HfZr2SnS8 (space group I-4), at 4 GPa / r2SCAN / calculated band gap 1.22 eV
tetragonal ThSbTe (space group P4/nmm, No. 129) / r²SCAN+SOC / formation energy -1.21 eV per atom
antiperovskite Ca3PbO (space group Pm-3m), +1% uniaxial strain along [110] / MACE-MPA-0 (machine-learned potential) / lowest optical phonon at the zone centre (negative if imaginary) 80.23 cm⁻¹
cubic ZrCo2 (space group Fd-3m, No. 227), +0.5% biaxial strain in the (001) plane / PBEsol / density 8.755 g/cm³ / mean distance to the nearest neighbour 2.543 Å / shortest distance from Zr to its first shell of neighbours 2.814 Å / longest distance from Zr to its first shell of neighbours 2.953 Å / strain normal to the (001) plane -0.481 % [experiment: unstrained ZrCo2 (Fd-3m): density 8.46 g/cm³]
ZnHgSSe (space group R3m), +1% uniaxial strain along [11-20] / Stillinger-Weber (force field) / energy relative to the unstrained cell 0.589 meV/atom / uniaxial stress, positive in tension 0.789 GPa
As (space group Im-3m) / PBE+D3(BJ) / volume 18.1 Å³ per atom [experiment: As (R-3m): volume 21.30 Å³/atom (4 K, diffraction)]
rhombohedral CoV2RuO6 (space group R3, No. 146), -1% biaxial strain in the (0001) plane / rSCAN (remark: doubtful) / density of states within about 0.2 eV of the Fermi level 0.418 states/eV per atom / spin polarisation near the Fermi level 99.91 % / largest spin moment on one atom 2.521 μB
trigonal Pt3Ni5Si4 (space group P3m1, No. 156) / PET-OMat-S (machine-learned potential) / shear modulus (Hill average) 51.65 GPa / Young's modulus (Hill average) 139.8 GPa / elastic constant C11 294.8 GPa / elastic constant C12 186.5 GPa / elastic constant C13 125.5 GPa / elastic constant C33 142.4 GPa
monoclinic ZrGeSi4N8 (space group Pm, No. 6), -3.6% biaxial strain in the (001) plane, other dimensions held / PBE / calculated smallest direct gap 2.476 eV
In2PAs (space group R-3m) / MACE-MPA-0 (machine-learned potential) / shear modulus (Hill average) 30.36 GPa / Young's modulus (Hill average) 79.64 GPa / elastic constant C11 110.0 GPa / elastic constant C12 48.73 GPa / elastic constant C13 54.09 GPa / elastic constant C33 100.3 GPa
monoclinic LaScSi2O7 (space group C2, No. 5), +1.6% biaxial strain in the (010) plane / PBEsol / mean electron effective mass 2.19 electron masses
hexagonal Na2ZnTaO4 (space group P-6m2, No. 187) / PW91 / formation energy -1.89 eV per atom
wurtzite MgS (space group P63mc) / PBEsol (remark: without LO-TO splitting) / highest zone-center phonon frequency 339 cm⁻¹ [experiment: MgS (Fm-3m): highest zone-centre phonon 240 cm⁻¹ (infrared spectroscopy)]
cubic NaMn3Fe4O12 (space group Im-3, No. 204) / PBE+U / net magnetic moment 1.50 μB per atom
trigonal KNaMnF6 (space group P321, No. 150) / r2SCAN / largest spin moment on one atom 2.830 μB
PtSnNb2Se8 (space group P3m1) / rev-vdW-DF2 / density 6.818 g/cm³ / mean distance to the nearest neighbour 2.621 Å / lattice constant a 3.646 Å / lattice constant c 23.93 Å / mean distance from the Nb site to its 6 nearest neighbours 2.642 Å
2H-lead(II) iodide, +1.5% biaxial strain in the (0001) plane / rev-vdW-DF2 / volume 43.0 Å³ per atom [experiment: unstrained PbI2 (P-3m1): volume 41.79 Å³/atom (diffraction)]
orthorhombic TiHf2Si6 (space group C222, No. 21) / SCAN / calculated band gap 0.00 eV
trigonal HgMg2SeTe2 (space group P3m1, No. 156), +1.2% biaxial strain in the (0001) plane / PBE+D3(BJ) / energy relative to the unstrained cell 1.865 meV/atom / mean in-plane stress, positive in tension 0.819 GPa
hexagonal hafnium carbide (space group P63mc, No. 186) / MACE-MPA-0 (machine-learned potential) / volume 15.8 Å³ per atom
orthorhombic titanium orthosilicate (space group C2221, No. 20) / PW91 / calculated band gap 3.81 eV
AgIn2Sn2 (space group I4mm) / r2SCAN (remark: doubtful: this method may have relaxed the cell to another structure than the given one) / volume 24.7 Å³ per atom
cubic K2AgCoF6 (space group Fm-3m, No. 225), +0.5% biaxial strain in the (001) plane / PBE (remark: doubtful: the cell may not be fully relaxed) / mean distance to the nearest neighbour 2.207 Å / shortest distance from Ag to its first shell of neighbours 2.307 Å / longest distance from Ag to its first shell of neighbours 2.345 Å / strain normal to the (001) plane -0.443 %
orthorhombic IGZO (space group Imma, No. 74) / HSE06@PBE / calculated band gap 3.25 eV [experiment: InGaZnO4 (R-3m): band gap 3.5 eV (single crystal)]
Hf2Ti2AlN3 (space group P-3m1), at 16 GPa / PBE / density of states within about 0.4 eV of the Fermi level 0.263 states/eV per atom
PtPdGeSi (space group P21/m) / PET-OMat-S (machine-learned potential) / bulk modulus 139 GPa
zinc selenate, 2D form / HSE06@PBE / ionization potential 9.41 eV
tetragonal Pb2ZrSnO6 (space group P4mm, No. 99) / r2SCAN / mean electron effective mass 0.36 electron masses
rhombohedral cadmium zirconate (space group R3c, No. 161), -1.5% uniaxial strain along [1-100] / PBEsol / calculated smallest direct gap 2.586 eV
trigonal ordered Sn0.125Si0.875C (space group P3m1, No. 156) / r²SCAN+D3(BJ) / volume 10.9 Å³ per atom
tetragonal LaCd4 (space group I4/mmm, No. 139), +3.6% shear strain between [100] and [001] / PBEsol / density of states within about 0.2 eV of the Fermi level 0.733 states/eV per atom / energy relative to the unstrained cell 2.715 meV/atom / shear stress 1.000 GPa
trigonal Ag2CuSn (space group P3m1, No. 156), at 2.5 GPa / PBEsol+D3(BJ) (remark: doubtful: the k-mesh, or the interpolation on it, may be too coarse) / density of states within about 0.2 eV of the Fermi level 0.346 states/eV per atom / mean Fermi velocity 9.232 10⁵ m/s